Q: What does DFT (PBEsol) give for BaCd2PAs in P4mm, #99?
A: The ΔH_f is -0.49 eV per atom.

Task: estimate the r2SCAN meta-GGA result for Ga2SeS in P-6m2, #187 (P-6m2 order with 0% unlike pairs) (remark: doubtful: it includes the strain energy of another functional's geometry).
Answer: ΔH_f -0.72 eV per atom

Task: estimate the rev-vdW-DF2 result for Au9Ag2CuIn3 in P3m1.
Answer: ΔH_f 0.00 eV per atom

Experimentally, AlN (P63mc) has a formation enthalpy of -318 kJ/mol (298 K, Kubaschewski thermochemical tables).
Q: What does DFT (PBE) give for layered hexagonal aluminum nitride?
A: The ΔH_f is -1.27 eV per atom.

Task: estimate the DFT (PBE) result for Ge3Sn3N8 in Pm, #6.
Answer: ΔH_f 0.22 eV per atom

Q: What does RPBE give for Rh2NiCu2Al5 in C2/m, #12?
A: The ΔH_f is -0.57 eV per atom.

Q: What does DFT (PBE) give for AgNaO in P4/nmm?
A: The ΔH_f is -0.57 eV per atom.

Q: What does DFT (PBE) give for NbW2Ge6 in C222, #21 (remark: doubtful: it includes the strain energy of another functional's geometry)?
A: The ΔH_f is 0.05 eV per atom.

Task: estimate the SevenNet-0 (machine-learned potential) result for NiPd3 in Pm-3m, #221.
Answer: ΔH_f 0.02 eV per atom

Q: What does DFT (PBE) give for Al2CS in P3m1, #156?
A: The ΔH_f is -0.47 eV per atom.

Task: estimate the r2SCAN meta-GGA result for Sr2CaHf3O9 in P4/mmm, #123.
Answer: ΔH_f -3.57 eV per atom

Q: What does r2SCAN meta-GGA give for MoPbS4 in Cmmm?
A: The ΔH_f is -0.24 eV per atom.